DFT results

compound; symmetry; case; functional; remark; result; measured
CuInGeS4; I-4; +3% biaxial strain in the (100) plane; PBEsol; without LO-TO splitting; highest zone-center phonon 364 cm⁻¹; -
L12 Ni3Fe; Pm-3m; -2% uniaxial strain along [110]; EAM (force field); without LO-TO splitting; highest zone-center phonon 322 cm⁻¹; -
Ti3W5; Im-3m; -; PET-MAD-S 1.6 (machine-learned potential); without LO-TO splitting; highest zone-center phonon 284 cm⁻¹; -
MgGa2Se2Te2; C2; +1% biaxial strain in the (100) plane; BEEF-vdW; -; volume 30.6 Å³ per atom; -
AlBP2; R3m; under uniaxial strain of +2% in the [0001] direction, other dimensions fixed; HSE06; -; computed band gap 1.25 eV; -
pyrite-type PtP2; Pa-3; -; PET-OMAD-S (machine-learned potential); -; volume 15.4 Å³ per atom; volume 15.40 Å³/atom (diffraction)
Mg3BN3; P63/mmc; -; r2SCAN; -; computed smallest direct gap 1.827 eV; -
HfWGa4; F-43m; -; PBEsol; -; bulk modulus 141 GPa; -
Sn5C; P3m1; -; PBEsol; -; density of states within about 0.2 eV of the Fermi level 0.302 states/eV per atom; -
YScPdCu; F-43m; -; r2SCAN; -; formation energy -0.56 eV per atom; -
Hg2Zn3S5; R3m; -; PBEsol; -; "hole mass (harmonic mean over directions) 0.252 m_e; shear modulus (Hill average) 24.15 GPa; Young's modulus (Hill average) 64.84 GPa; elastic constant C11 96.78 GPa; elastic constant C12 51.68 GPa"; -
ordered PbGeS0.5Te1.5; R3m; +1.2% biaxial strain parallel to (0001); HSE06; without LO-TO splitting; highest zone-center phonon 200 cm⁻¹; -
NbWRhAl; P4mm; -; HSE06; -; computed band gap 0.00 eV; -
Zr2Co; I4/mcm; -; PET-OMat-S (machine-learned potential); -; volume 18.5 Å³ per atom; volume 18.62 Å³/atom (diffraction)
MgTiPtZn; F-43m; -; SOGGA11; -; bulk modulus 117 GPa; -
MgZnSe2; P-4m2; +0.75% shear strain between [100] and [001]; r2SCAN; -; "mean distance to the nearest neighbour 2.491 Å; shortest distance from Se to its first shell of neighbours 2.470 Å; longest distance from Se to its first shell of neighbours 2.557 Å"; -
Ba2SrAs2; P-3m1; -0.75% biaxial strain parallel to (0001); PET-OMAD-S (machine-learned potential); without LO-TO splitting; highest zone-center phonon 148 cm⁻¹; -
Mo2Si; I4/mcm; -; LDA; -; volume 14.0 Å³ per atom; -
InTlAl3Sb5; Imm2; -; LDA; -; lowest optical phonon at the zone centre (negative if imaginary) 29.23 cm⁻¹; -
SrTiBr6; R-3m; -; rev-vdW-DF2; -; formation energy -1.72 eV per atom; -
MgMnCo2; P4/mmm; -; HSE03; doubtful: it relaxed to a cell whose proportions differ from the given one's by over 8%; "elastic constant C13 42.84 GPa; elastic constant C33 116.2 GPa; elastic constant C44 62.73 GPa; largest spin moment on one atom 4.117 μB; Poisson's ratio (Hill average) 0.211; longitudinal speed of sound in a polycrystal 4.955 km/s"; -
TiPtSi; P-62m; -; PET-OMat-S (machine-learned potential); -; formation energy -0.95 eV per atom; -
MgCdZn2TeSe3; Cm; -; PBEsol; -; computed smallest direct gap 1.121 eV; -
PdTe2; P-3m1; -; AM05; -; lowest optical phonon at the zone centre (negative if imaginary) 81.13 cm⁻¹; -